MACE-MPA-0 (machine-learned potential) run on Ca2AgGe2 [C2/m] finished: bulk modulus = 51 GPa
r2SCAN meta-GGA run on CdGaAlSe3Te [P1] finished: bulk modulus = 36 GPa
PET-OMat-S (machine-learned potential) run on Hf2NbGe2 [P4/mbm] finished: bulk modulus = 152 GPa
DFT (PBEsol) run on Mg2Y3Al [P-3m1] finished: bulk modulus = 52 GPa
r2SCAN+D3(BJ) run on TaI3Br [C2/m] finished: bulk modulus = 16 GPa
PET-OMat-S (machine-learned potential) run on TaTiW2 [P4_2/mmc] finished: bulk modulus = 203 GPa
MACE-MPA-0 (machine-learned potential) run on HgZn6Te7 [R3m] finished: bulk modulus = 44 GPa
HSE12s run on MoPt3 [Pm-3m] finished: bulk modulus = 269 GPa
DFT (PBEsol) run on Sr2YScCu4Zn4 [C2/m] finished: bulk modulus = 58 GPa
SevenNet-l3i5 (machine-learned potential) run on SnGe4O5 [C2/m] (remark: doubtful: it relaxed to a cell whose proportions differ from the given one's by over 8%) finished: bulk modulus = 38 GPa
DFT (PBEsol) run on SrPd2CdAl [I-4m2] finished: bulk modulus = 78 GPa
DFT (PBEsol) run on Cr7Ga [I4/mmm] (remark: doubtful) finished: bulk modulus = 135 GPa
SevenNet-l3i5 (machine-learned potential) run on In2Si2S5O [Cm] finished: bulk modulus = 49 GPa
DFT (PBEsol) run on GdInS2 [R-3m] finished: bulk modulus = 46 GPa
EAM (force field) run on Fe5Pt4Ni [P4/mmm] finished: bulk modulus = 194 GPa
MACE-MPA-0 (machine-learned potential) run on Sc2AgCu2 [I4/mmm] finished: bulk modulus = 81 GPa
MACE-MPA-0 (machine-learned potential) run on Ni7Cd [Fm-3m] finished: bulk modulus = 173 GPa
PET-OMat-S (machine-learned potential) run on FeCoB2 [P1] finished: bulk modulus = 278 GPa
rev-vdW-DF2 run on BiTeF [P3m1] finished: bulk modulus = 34 GPa
CHGNet 0.3.0 (machine-learned potential) run on TlNiInF6 [P312], fixed TlNiGaF6 cell finished: bulk modulus = 34 GPa
r2SCAN meta-GGA run on Pt5Cu3 [P4/mmm] finished: bulk modulus = 228 GPa
PET-MAD-S 1.6 (machine-learned potential) run on CuInTe2 [Pmn21] finished: bulk modulus = 45 GPa; vs measured: CuInTe2 (chalcopyrite, I-42d): bulk modulus 45.4 GPa
r2SCAN+D3(BJ) run on ordered Ga0.875Al0.125Te [P3m1], fixed Ga7AlSe8 cell finished: bulk modulus = 76 GPa
DFT (PBEsol) run on VPd3 [P6_3/mmc] finished: bulk modulus = 215 GPa; vs measured: VPd3 (I4/mmm): bulk modulus 180.3 GPa (ultrasonic sound velocities at 10 MHz)
DFT-LDA run on Sn2CdBr6 [P-31m] finished: bulk modulus = 28 GPa
SevenNet-l3i5+D3(BJ) (machine-learned potential) run on BaAgNaSe2 [Cmme] finished: bulk modulus = 38 GPa
PET-MAD-S 1.6 (machine-learned potential) run on In4BAs4Sb [R3m] finished: bulk modulus = 56 GPa
EAM (force field) run on Fe7Pd2 [P-3m1] finished: bulk modulus = 183 GPa
r2SCAN+rVV10 run on SbI3 [C2/m], fixed RuI3 cell finished: bulk modulus = 54 GPa
r2SCAN meta-GGA run on MgCdHgSe3 [C222_1] finished: bulk modulus = 50 GPa
DFT (PBEsol) run on SrAu3Sn [P4/nmm] finished: bulk modulus = 74 GPa
DFT (PBEsol) run on Cr3Co [Pm-3n] finished: bulk modulus = 275 GPa